Computed values

When rhombohedral ClCuLaP (No. 160) is calculated with PBE, the calculated smallest valence-to-conduction band gap at the same k-point is 1.988 eV.
We ran HSE06@PBE on InGa3S4 (P3m1) (+1.5% uniaxial strain along [1-100]) and found that its calculated smallest valence-to-conduction band gap at the same k-point is 1.879 eV.
When tetragonal O6Pb2SnTi (No. 107) is calculated with HSE06, the calculated smallest valence-to-conduction band gap at the same k-point is 4.209 eV.
We ran HSEsol on tetragonal BiNaO6Ti2 (No. 99) (at 4 GPa) and found that its calculated smallest valence-to-conduction band gap at the same k-point is 3.983 eV. Measurements on BiNaO6Ti2 (alloy, R3c) at ambient pressure find a band gap of 3.26 eV (diffuse reflectance).
We ran r²SCAN on cubic PtSiTi (No. 216) and found that its calculated smallest valence-to-conduction band gap at the same k-point is 2.091 eV.
When GeSi3 (P2/m) is calculated with GFN1-xTB (tight binding) (remark: doubtful: the gap is so narrow that the bands may be crossed or inverted), the calculated smallest valence-to-conduction band gap at the same k-point is 0.358 eV.
When trigonal LaO3Sc (No. 164) is calculated with r²SCAN, the calculated smallest valence-to-conduction band gap at the same k-point is 3.540 eV. As measured, LaO3Sc (Pnma) has a band gap of 6.0 eV (onset of optical conductivity).
We ran HSE06@PBE on cubic CaCsH3 (No. 221) and found that its calculated smallest valence-to-conduction band gap at the same k-point is 4.227 eV.
When orthorhombic ordered Hf0.5Zr0.5O2 (No. 65) is calculated with PBE, the calculated smallest valence-to-conduction band gap at the same k-point is 3.505 eV.
When tetragonal Ba2GaO6Ta (No. 123) is calculated with vdW-DF-cx, the calculated smallest valence-to-conduction band gap at the same k-point is 1.752 eV.
When γ-InSe (-1% uniaxial strain along [11-20]) is calculated with PBE+D3(BJ), the calculated smallest valence-to-conduction band gap at the same k-point is 0.346 eV. When unstrained InSe (rhombohedral, R3m) is measured, the smallest direct gap is 1.35 eV.
We ran LDA on orthorhombic O6Pb2ScTa (No. 25) (-1% uniaxial strain along [001]) and found that its calculated smallest valence-to-conduction band gap at the same k-point is 2.703 eV.
We ran HSE06@PBE on tetragonal InLiO2 (+1.5% biaxial strain in the (001) plane) and found that its calculated smallest valence-to-conduction band gap at the same k-point is 3.987 eV.
When rhombohedral GaP (No. 166) (-2.4% biaxial strain in the (10-10) plane) is calculated with LDA, the calculated smallest valence-to-conduction band gap at the same k-point is 0.848 eV. In the lab, unstrained GaP (phase not stated) shows a smallest direct gap of 2.89 eV (4.2 K).
We ran PBE on a 2D slab of SbScSe2Te and found that its calculated smallest valence-to-conduction band gap at the same k-point is 0.711 eV.
When a 2D slab of GaSe (on the lattice of GaS) is calculated with PW91, the calculated smallest valence-to-conduction band gap at the same k-point is 2.645 eV.
We ran revPBE on orthorhombic GeO8Zr3 (No. 71) (+1% uniaxial strain along [010]) and found that its calculated smallest valence-to-conduction band gap at the same k-point is 2.034 eV.
When tetragonal Ba2O6SnTi (No. 123) (+2% biaxial strain in the (110) plane, other dimensions held) is calculated with r²SCAN, the calculated smallest valence-to-conduction band gap at the same k-point is 3.040 eV.
When trigonal MoO9W2 (No. 164) (+1.5% biaxial strain in the (0001) plane) is calculated with HSE06@PBE, the calculated smallest valence-to-conduction band gap at the same k-point is 2.131 eV.
We ran optB88-vdW on trigonal ordered TiS0.5Te1.5 (No. 156) (remark: doubtful: the gap is so narrow that the bands may be crossed or inverted) and found that its calculated smallest valence-to-conduction band gap at the same k-point is 0.326 eV.
We ran HSE06 on cubic CaO6SrTiZr (No. 216) and found that its calculated smallest valence-to-conduction band gap at the same k-point is 3.962 eV.
When tetragonal LaNbO8Si2 (No. 119) (+2.4% biaxial strain in the (100) plane) is calculated with LDA, the calculated smallest valence-to-conduction band gap at the same k-point is 2.150 eV.
When W4S7Se (P3m1) (-0.5% biaxial strain in the (0001) plane) is calculated with PBE+D3(BJ), the calculated smallest valence-to-conduction band gap at the same k-point is 1.467 eV.
We ran revPBE on orthorhombic Ge3O8Pb (No. 65) (remark: doubtful: the gap is so narrow that the bands may be crossed or inverted) and found that its calculated smallest valence-to-conduction band gap at the same k-point is 0.368 eV.
When orthorhombic HgMg2SSe2 (No. 36) is calculated with HSE06@PBE, the calculated smallest valence-to-conduction band gap at the same k-point is 2.481 eV.
When Sb2Te2ClI (P3m1) is calculated with HSE06, the calculated smallest valence-to-conduction band gap at the same k-point is 0.977 eV.
We ran HSE06 on cubic B6Ca (No. 221) (+2.4% biaxial strain in the (110) plane) (remark: doubtful: the step to a band edge, which was taken from another method's bands, may not hold here) and found that its calculated smallest valence-to-conduction band gap at the same k-point is 0.593 eV. In experiments on unstrained B6Ca (cubic hexaboride, Pm-3m), the band gap is 1.15 eV (single crystal, ARPES combined with RIXS and x-ray absorption).
When a sheet of Hf3TiS8 is calculated with HSE06+D3(BJ), the calculated smallest valence-to-conduction band gap at the same k-point is 1.447 eV.
When triclinic HNaO7P2Zn (No. 2) is calculated with PBE, the calculated smallest valence-to-conduction band gap at the same k-point is 4.604 eV.
When orthorhombic Al3B5N8 (No. 25) (at 6 GPa) is calculated with PBE0@PBE, the calculated smallest valence-to-conduction band gap at the same k-point is 5.109 eV.
We ran r²SCAN+D3(BJ) on trigonal B3GaN3P (No. 156) and found that its calculated smallest valence-to-conduction band gap at the same k-point is 0.778 eV.
When 4H-SiC (P63mc) is calculated with PBE0@PBE, the calculated smallest valence-to-conduction band gap at the same k-point is 5.068 eV. When SiC (cubic, F-43m) is measured, the smallest direct gap is 6.0 eV (300 K).